First-principles data

β-silicon nitride, Al$_\text{Si}$, 1-in-12 replacement; PBEsol; lattice parameter a 7.683 Å; unit-cell edge length c 2.924 Å; mean distance between the dopant and its 4 nearest neighbours 1.833 Å; ΔV$_{atom}$/V$_{atom}$ 1.611 %
Cu-Al compound Cu$_{3}$Al$_{2}$ (C2/m), (001) surface plane, thickness t = 15.5 Å; PBEsol; surface energy σ 1.6 J/m²
Co-Pd-Ni compound Co$_{2}$PdNi (Pmmm), (110) surface plane, thickness t = 4.2 Å; r²SCAN; average DOS within approximately ±0.2 eV of the Fermi level 0.861 states/eV per atom; spin polarization near E$_{F}$ -71.34 %; maximum spin magnetic moment on a single atom 2.087 μ_B
CoNiGeSi (P2$_{1}$), (100) surface plane, thickness t = 13.7 Å; PBE; surface energy σ 1.1 J/m²
BaGa$_{2}$As$_{2}$ (barium gallium arsenide) (P2$_{1}$/c), (010) surface plane, thickness t = 10.1 Å; PBE; mean nearest-neighbor separation 2.619 Å; distance between the top and bottom atomic planes of the slab 8.499 Å; shortest interatomic distance 2.327 Å
w-BN (P63mc), (10-10) surface, 11.0 Å film; PW91 (remark: doubtful: it includes the strain energy of another functional's geometry); surface energy σ 2.3 J/m²
BiSb3SeTe5 (Cm), sheet, 1 layer; LDA; computed energy gap 0.6 eV
zinc blende Si$_{0.5}$Ge$_{0.5}$; r²SCAN (remark: doubtful: it includes the strain energy of another functional's geometry); enthalpy of formation 0.0 eV/atom
RbAgHfTe$_{3}$ (rubidium silver hafnium telluride) (P2$_{1}$/m), (010) surface plane, thickness t = 12.5 Å; PBEsol; computed energy gap 1.0 eV
cesium hexabromoplatinate, (110) surface slab, ≈8-Å-thick layer; PBEsol; E$_{vac}$ − E$_{CBM}$ 4.7 eV
lanthanum trihydride (Fm-3m), (110) surface plane, thickness t = 11.8 Å; PBE; distance between the top and bottom atomic planes of the slab 10.39 Å; shortest interatomic distance 2.255 Å
MnZn (Pm-3m); PBEsol; lattice parameter a 2.936 Å; calculated density 7.893 g/cm3; mean nearest-neighbor separation 2.543 Å; shortest interatomic distance 2.543 Å [expt.: a = 3.07 Å (diffraction)]
SnGe (Imm2); PBE; atomic volume 30 Å3/atom
ordered CrI$_{2.5}$Br$_{0.5}$, freestanding sheet; PBEsol; enthalpy of formation -0.7 eV/atom
C54 TiGe2 (Fddd); r²SCAN (remark: doubtful: it includes the strain energy of another functional's geometry); enthalpy of formation -0.4 eV/atom
tetragonal SrTiO3 (I4/mcm); PBE (remark: doubtful: it includes the strain energy of another functional's geometry); enthalpy of formation -3.1 eV/atom [expt.: SrTiO3 (Pm-3m): formation enthalpy -1671 kJ/mol (298 K, Kubaschewski's thermochemical tables)]